Computed values

| formula | space group | functional | remark | result | experiment |
|---|---|---|---|---|---|
| O8 Sn1 Ti3 | P-43m, #215 | HSE06 | - | density 5.608 g/cm³; mean distance to the nearest neighbour 1.989 Å; lattice constant a 4.871 Å; mean distance from the Ti site to its 8 nearest neighbours 2.097 Å | - |
| Al1 Mo1 Ni1 Ti1 | F-43m, #216 | r2SCAN | - | density 6.824 g/cm³; mean distance to the nearest neighbour 2.627 Å; lattice constant a 6.067 Å; mean distance from the Ti site to its 8 nearest neighbours 2.627 Å | - |
| Hg3 Mg1 S2 Te2 | Pm, #6 | r2SCAN | - | density 6.566 g/cm³; mean distance to the nearest neighbour 2.581 Å; lattice constant a 7.189 Å; lattice constant b 4.405 Å; lattice constant c 7.550 Å; β of the conventional cell 90.26 ° | - |
| Cd2 Si2 Sr1 | I4/mmm, #139 | PBEsol | - | density 5.611 g/cm³; mean distance to the nearest neighbour 2.707 Å; lattice constant a 4.501 Å; lattice constant c 10.77 Å; mean distance from the Si site to its 5 nearest neighbours 2.641 Å | - |
| As3 Mg4 Rb1 | P4/mmm, #123 | r2SCAN | - | density 3.240 g/cm³; mean distance to the nearest neighbour 2.782 Å; lattice constant a 4.450 Å; lattice constant c 10.55 Å; mean distance from the As site to its first shell of neighbours 2.695 Å | - |
| S1 Sn7 Te6 | R-3m, #166 | r2SCAN | - | density 6.218 g/cm³; mean distance to the nearest neighbour 3.128 Å; lattice constant a 4.451 Å; lattice constant c 76.03 Å; mean distance from the Sn site to its 6 nearest neighbours 3.146 Å | - |
| RuCu3 | Pm-3m | r2SCAN | - | density 9.977 g/cm³; mean distance to the nearest neighbour 2.580 Å; lattice constant a 3.648 Å; mean distance from the Ru site to its 12 nearest neighbours 2.580 Å | - |
| MgCu4In | F-43m | r2SCAN | - | density 7.656 g/cm³; mean distance to the nearest neighbour 2.609 Å; lattice constant a 6.988 Å; mean distance from the Mg site to its 16 nearest neighbours 2.929 Å | a = 7.059 Å (diffraction) |
| Co1 Rh1 Ta10 | I4/mmm, #139 | r2SCAN | - | density 16.05 g/cm³; mean distance to the nearest neighbour 2.789 Å; lattice constant a 4.575 Å; lattice constant c 19.49 Å; mean distance from Rh to its 8 nearest neighbours 2.747 Å; mean distance from Co to its 8 nearest neighbours 2.747 Å | - |
| Mg2 P2 Sr1 | I4/mmm, #139 | HSE06 | - | density 2.921 g/cm³; mean distance to the nearest neighbour 2.738 Å; lattice constant a 4.147 Å; lattice constant c 13.10 Å; mean distance from the Mg site to its 4 nearest neighbours 2.568 Å | - |
| Cl5 F1 Fr1 Pt1 | Cm, #8 | PBEsol | - | density 4.669 g/cm³; mean distance to the nearest neighbour 2.355 Å; lattice constant a 11.40 Å; lattice constant b 6.619 Å; lattice constant c 6.966 Å; β of the conventional cell 123.7 ° | - |
| MoSSe | P21/m | r2SCAN+rVV10 | - | density 5.812 g/cm³; mean distance to the nearest neighbour 2.449 Å; lattice constant a 5.905 Å; lattice constant b 3.229 Å; lattice constant c 6.203 Å; β of the conventional cell 90.47 ° | - |
| Au6 Co1 Fe2 Zr3 | C2/m, #12 | PBEsol | - | density 14.08 g/cm³; mean distance to the nearest neighbour 2.704 Å; lattice constant a 9.962 Å; lattice constant b 5.646 Å; lattice constant c 6.841 Å; β of the conventional cell 94.56 ° | - |
| SrRuFeB2 | I-4m2 | r2SCAN | - | density 5.639 g/cm³; mean distance to the nearest neighbour 2.302 Å; lattice constant a 3.819 Å; lattice constant c 10.75 Å; mean distance from the Ru site to its 4 nearest neighbours 2.053 Å | - |
| Be1 Os1 Pb1 | I4mm, #107 | r2SCAN | - | density 14.01 g/cm³; mean distance to the nearest neighbour 2.431 Å; lattice constant a 3.178 Å; lattice constant c 9.539 Å; mean distance from the Pb site to its 10 nearest neighbours 2.980 Å | - |
| ScZrSiGeAs2 | Pmm2 | r2SCAN | - | density 5.734 g/cm³; mean distance to the nearest neighbour 2.685 Å; mean distance from Ge to its 8 nearest neighbours 2.753 Å; mean distance from Si to its 8 nearest neighbours 2.753 Å | - |
| As1 La6 P2 Sb3 | C2/m, #12 | r2SCAN | - | density 5.816 g/cm³; mean distance to the nearest neighbour 3.121 Å; lattice constant a 7.735 Å; lattice constant b 13.40 Å; lattice constant c 7.798 Å; β of the conventional cell 109.3 ° | - |
| Ru2 Ta5 V3 W2 | I4mm, #107 | r2SCAN | - | density 14.37 g/cm³; mean distance to the nearest neighbour 2.699 Å; lattice constant a 4.434 Å; lattice constant c 19.13 Å; mean distance from Ta to its 14 nearest neighbours 2.922 Å; mean distance from V to its 14 nearest neighbours 2.903 Å | - |
| As5 In8 P1 Sb2 | R3m, #160 | r2SCAN | - | density 5.463 g/cm³; mean distance to the nearest neighbour 2.652 Å; lattice constant a 4.382 Å; lattice constant c 85.98 Å; mean distance from the In site to its 4 nearest neighbours 2.686 Å | - |
| Hf4 Ru1 | I4/m, #87 | r2SCAN | - | density 13.54 g/cm³; mean distance to the nearest neighbour 2.790 Å; lattice constant a 7.813 Å; lattice constant c 3.275 Å; mean distance from the Hf site to its 12 nearest neighbours 3.093 Å | - |
| Nb4 S3 Se2 Te3 | P3m1, #156 | r2SCAN+rVV10 | - | density 6.046 g/cm³; mean distance to the nearest neighbour 2.617 Å; lattice constant a 3.488 Å; lattice constant c 26.29 Å; mean distance from the Nb site to its 6 nearest neighbours 2.633 Å | - |
| In5As2Sb3 | R3m | r2SCAN | - | density 5.564 g/cm³; mean distance to the nearest neighbour 2.722 Å; lattice constant a 4.513 Å; lattice constant c 55.29 Å; mean distance from the In site to its 4 nearest neighbours 2.765 Å | - |
| SiF4 (silicon tetrafluoride) | I-43m, #217 | r2SCAN+D3(BJ) | - | density 2.332 g/cm³; mean distance to the nearest neighbour 1.561 Å; shortest distance from Si to its first shell of neighbours 1.561 Å; longest distance from Si to its first shell of neighbours 1.561 Å | density 2.12 g/cm³ (cubic) |
| MoW2Mn6Pt3 | C2/m | PBEsol | - | density 14.79 g/cm³; mean distance to the nearest neighbour 2.605 Å; lattice constant a 8.949 Å; lattice constant b 5.369 Å; lattice constant c 6.454 Å; β of the conventional cell 93.17 ° | - |
| Ag1 Cu1 Hf1 Ti1 | P4mm, #99 | r2SCAN | - | density 9.856 g/cm³; mean distance to the nearest neighbour 2.742 Å; lattice constant a 3.276 Å; lattice constant c 6.244 Å; mean distance from the Ag site to its 14 nearest neighbours 2.952 Å | - |
| V2Pd | Fd-3m | r2SCAN | - | density 8.465 g/cm³; mean distance to the nearest neighbour 2.576 Å; lattice constant a 6.889 Å; shortest distance from Pd to another atom 2.856 Å | - |
| Ca2PdSe | R-3m | r2SCAN | - | density 4.266 g/cm³; mean distance to the nearest neighbour 2.954 Å; lattice constant a 4.143 Å; lattice constant c 20.87 Å; mean distance from the Ca site to its 6 nearest neighbours 2.957 Å | - |
| GeTe2 (germanium ditelluride) | P4_2/mnm, #136 | r2SCAN | doubtful | density 5.907 g/cm³ | - |
| S3 Sb2 Y4 | P-3m1, #164 | r2SCAN+D3(BJ) | - | density 4.711 g/cm³; mean distance to the nearest neighbour 2.810 Å; lattice constant a 4.170 Å; lattice constant c 16.28 Å; mean distance from the Y site to its first shell of neighbours 2.846 Å | - |
| Co1 Mo1 Pt2 | P4/mmm, #123 | r2SCAN | - | density 15.80 g/cm³; mean distance to the nearest neighbour 2.698 Å; lattice constant a 2.713 Å; lattice constant c 7.784 Å; mean distance from the Co site to its 12 nearest neighbours 2.700 Å | - |
| Al1 B4 Ti3 | Pmmm, #47 | r2SCAN | - | density 4.328 g/cm³; mean distance to the nearest neighbour 2.047 Å; lattice constant a 3.031 Å; lattice constant b 3.289 Å; lattice constant c 8.227 Å; mean distance from the Al site to its 2 nearest neighbours 2.344 Å | - |
| LiMgP | P63mc | r2SCAN | - | density 1.921 g/cm³; mean distance to the nearest neighbour 2.543 Å; lattice constant a 4.179 Å; lattice constant c 7.111 Å; mean distance from the Mg site to its 10 nearest neighbours 2.837 Å | - |